DFT results

- beta-zirconium nitride chloride, bromine substitutional on chlorine (Br_{Cl}), 1 out of 8: r2SCAN theoretical largest energy gap near the Fermi level 2.047 eV, theoretical electronic gap between occupied and empty levels 2.047 eV [experiment: undoped ZrNCl (R-3m): band gap 2.5 eV]